Computed values

We ran r²SCAN+U on Ca4V3O7 [R-3m] and found that its stabilisation energy of spiral magnetic order with respect to the lowest-energy collinear order is 9.3 meV per magnetic atom, its spin-spiral period is 10 angstrom, its departure from collinearity between the closest mutually rotated neighbouring moments in the spiral is 61 ° and its spin-spiral rotation angle per unit length is 367 ° per nm.
When YFe₂C₂ [Fddd] (double counting: fixed, bands: r2scan, kelvin: 600) is calculated with r²SCAN+DMFT at 600 K with a fixed double counting, paramagnetic, the band gap of the paramagnetic state from DMFT is 0.0 eV, the mass renormalisation factor within DMFT is 1.22, the linear specific-heat coefficient γ (DMFT, per f.u.) is 8.3 mJ/(mol K²), the largest long-lived local moment along one axis in paramagnetic DMFT is 0.15 μB and the largest equal-time local moment along one axis in DMFT is 1.70 μB.
We ran r2SCAN meta-GGA on CdGaAlSnP₄ [I4̄] and found that its shear modulus is 42 GPa and its elastic modulus is 107 GPa.
We ran r2SCAN meta-GGA on VSi [P2₁/m] and found that its volume per atom is 13 Å^3/atom.
We ran r²SCAN+rVV10 on MgZnNiPtS₄ [Pmm2] and found that its volume per atom is 19 Å^3/atom.
When Ni4Mn3Fe2Si3O16 [R3m] is calculated with r2SCAN meta-GGA, the volume per atom is 10 Å^3/atom.
We ran r2SCAN meta-GGA on Cr₈FeSi₃ [P4₂/mmc] and found that its largest local moment is 2.09 μB, its magnetization is 0.16 T, its absolute value of the spin polarization at E_F is 7 % and its energy by which FM order is favored over the best competing order is 9 meV per magnetic atom.
When LiYMn₃O₈ [Cm] is calculated with r²SCAN+U (remark: the magnetic order is undecided), the largest local moment is 2.61 μB, the magnetization is 0.73 T and the energy by which FM order is favored over the best competing order is 0.0 meV per magnetic atom.
When Fr₂HgO₂ [P4₂/mnm] is calculated with r2SCAN meta-GGA, the B_0 is 15 GPa.
We ran r2SCAN meta-GGA on the (001) surface of La2FeTiPN3 [P4/nmm] (remark: may be polar) and found that its surface energy σ is 1.4 J/m2.
When VSnAs₂ [C2/m] is calculated with r²SCAN+rVV10, the net spin moment is 0.0 Bohr magnetons per atom.
We ran r2SCAN meta-GGA on the (11-20) surface of nickeline (NiAs) [P63/mmc] (no spin) and found that its surface energy σ is 0.8 J/m2.
We ran r²SCAN+rVV10 on AgBiRuO₄ [Pmna] and found that its calculated minimum direct band gap is 0.42 eV.
We ran r2SCAN meta-GGA on NbRh3 [Pm-3m] and found that its volume per atom is 14 Å^3/atom. In the lab, it shows a volume of 14.43 Å³/atom (diffraction).
When Co₂Rh₄Be₃Al₂ [I4/mmm] (temperature: 1600) is calculated with PET-OMat, by classical dynamics at 300 K, the linear thermal expansivity at 300 K by molecular dynamics using a universal machine-learned force field is 11.7 10⁻⁶/K.
When PdGaS₃ [Pbam] is calculated with r²SCAN+rVV10, the formation energy from the elements is -0.5 eV/atom.
We ran r²SCAN+U on BaTi₂O₄ [P1̄] and found that its volume per atom is 15 Å^3/atom.
We ran r2SCAN meta-GGA on a (110)-oriented surface of Mn₃Ir [Cmcm] and found that its surface energy σ is 2.0 J/m2.
When SrTiO₂ [P4/mmm] is calculated with r²SCAN+U, the formation energy from the elements is -2.9 eV/atom.
When the (011) surface of K5Ti6Te12 [P1] is calculated with r²SCAN+rVV10, the surface energy σ is 0.2 J/m2.
We ran r2SCAN meta-GGA on TaNb₇Mn₁₆Sn₈ [F4̄3m] and found that its largest local moment is 3.56 μB, its magnetization is 0.95 T, its absolute value of the spin polarization at E_F is 10 % and its energy by which FM order is favored over the best competing order is 172 meV per magnetic atom.
We ran r²SCAN+U+rVV10 on BiCoMn₂O₆ [C222₁] (remark: the magnetic order is undecided) and found that its largest local moment is 3.34 μB, its magnetization is 0.61 T and its energy by which FM order is favored over the best competing order is -25 meV per magnetic atom.
We ran r2SCAN meta-GGA on V₂FeRuAs₂ [P2₁/m] and found that its net spin moment is 0.3 Bohr magnetons per atom.
When Sb₅B₂₄O₂N₂₂Br₆F [P1] is calculated with HSE06 hybrid DFT, the calculated E_g is 1.1 eV.